Calculated properties

| Formula | Space group | System | Method | Remark | Result | measured |
|---|---|---|---|---|---|---|
| KSbSeTe | R3m, #160 | - | DFT-LDA | - | calculated energy band gap 0.7 eV | - |
| Ga3Ir2Mg2 | C2/m, #12 | -1.2% biaxial strain in the (001) plane | r2SCAN meta-GGA | - | a 9.378 Å; b-axis lattice constant 3.828 Å; c 6.957 Å; volumetric mass density 9.145 g/cm³; mean NN distance 2.551 Å; minimum distance from Mg to its nearest neighbors 2.700 Å | - |
| distrontium stannate | P4_2/ncm, #138 | +2.4% biaxial strain in the (001) plane | HSE06 hybrid DFT | - | calculated lowest direct bandgap 4.333 eV | unstrained Sr2SnO4 (Cmce): optical gap 4.6 eV (roughly, at an unstated temperature, by optical absorption) |
| AlIn3O6 | R3, #146 | at 9 GPa | PBE0@PBE | - | calculated lowest direct bandgap 4.459 eV | - |
| rock-salt nickel monoxide | - | -0.8% biaxial strain in the (001) plane | HSEsol | not the ground state | total magnetic moment per atom 1.0 μB per atom | - |
| C8H7SbO2 | P2_1, #4 | - | rVV10 | - | electron effective mass m* 2.11 m0 | - |
| Cd2SSn2Te3 | P4mm, #99 | on the lattice of Pb2Sn2STe3 | LAK | - | reflectance at 589 nm 42.00 %; RI at 589 nm 3.430; RI at 193 nm 1.160; imaginary part of the refractive index at 193 nm 1.583 | - |
| Ca2H2O3 | P-3m1, #164 | -0.8% uniaxial strain along [11-20] | GLLB-SC | doubtful | harmonic average of the effective mass of holes over crystal directions 2.138 m0 | - |
| PtF4 | I41md | +1.5% uniaxial strain along [110] | DFT-LDA | - | calculated lowest direct bandgap 1.256 eV | - |
| Fe3As | Pm-3m | - | optB88-vdW | - | enthalpy of formation 0.1 eV atom⁻¹ | - |
| uranium(V,VI) oxide | Cmmm, #65 | +0.75% biaxial strain in the (010) plane | PBEsol+U | doubtful | average DOS within approximately ±0.4 eV of the Fermi level 0.327 states/eV per atom; spin polarization near the Fermi level 97.70 % | - |
| AuTe2Y | P-3m1, #164 | on the lattice of YAgTe2 | HSE06 hybrid DFT | - | calculated energy band gap 0.4 eV | - |
| Al5Bi2PSb2 | I-4m2, #119 | - | N12 | doubtful: it includes the strain energy of another functional's geometry | enthalpy of formation 0.1 eV atom⁻¹ | - |
| NNbTi | P4/nmm, #129 | - | HSE06 hybrid DFT | - | average volume per atom 13 Å3/atom | - |
| Hg2SSnTe2 | C2/m, #12 | - | r2SCAN meta-GGA | - | average distance from the Hg site to its 6 nearest neighbors 3.049 Å | - |
| magnesium orthostannate | C2/m, #12 | +1.5% uniaxial strain along [100] | MVS | - | electron effective mass m* 0.33 m0 | - |